{"formula": "TaRh", "sg": "P4/mmm", "xc": "DFT (PBEsol)", "mean atomic volume [Å^3/atom]": 15.4}
{"formula": "YSi2", "sg": "P6/mmm", "case": "+0.8% uniaxial strain along [0001]", "xc": "DFT (LDA)", "mean atomic volume [Å^3/atom]": 18.1, "expt.": "unstrained YSi2 (P6/mmm): volume 17.53 Å³/atom (diffraction)"}
{"formula": "NbMoN", "sg": "P31m", "xc": "r²SCAN+rVV10", "mean atomic volume [Å^3/atom]": 12.8}
{"formula": "Mg-Ni-Rh compound Mg4NiRh", "sg": "P2/m", "xc": "DFT (PBEsol)", "mean atomic volume [Å^3/atom]": 16.7}
{"formula": "MgCd2SeTe2", "sg": "Imm2", "xc": "DFT (PBEsol)", "mean atomic volume [Å^3/atom]": 31.5}
{"formula": "Al-W-Ti compound AlW2Ti", "sg": "Imm2", "xc": "SOGGA", "mean atomic volume [Å^3/atom]": 15.5}
{"formula": "ordered CdS0.5Se0.5", "sg": "I41/amd", "xc": "DFT (LDA)", "mean atomic volume [Å^3/atom]": 20.2}
{"formula": "ordered W0.125Mo0.875", "sg": "I4/mmm", "xc": "EAM (force field)", "mean atomic volume [Å^3/atom]": 15.7}
{"formula": "niobium germanium carbide MAX phase", "xc": "hybrid DFT (HSE06)", "mean atomic volume [Å^3/atom]": 14.1}
{"formula": "Ti2ZrNi4Sb4 (titanium zirconium nickel antimonide)", "sg": "I-42m", "xc": "PET-OMat-S (machine-learned potential)", "mean atomic volume [Å^3/atom]": 19.2}
{"formula": "ordered Mg0.5Cd0.5Cu", "sg": "Fm-3m", "xc": "MACE-MPA-0 (machine-learned potential)", "mean atomic volume [Å^3/atom]": 15.8}
{"formula": "ordered Sc0.5Al0.5N", "sg": "C2/m", "xc": "DFT (PBEsol)", "mean atomic volume [Å^3/atom]": 11.4}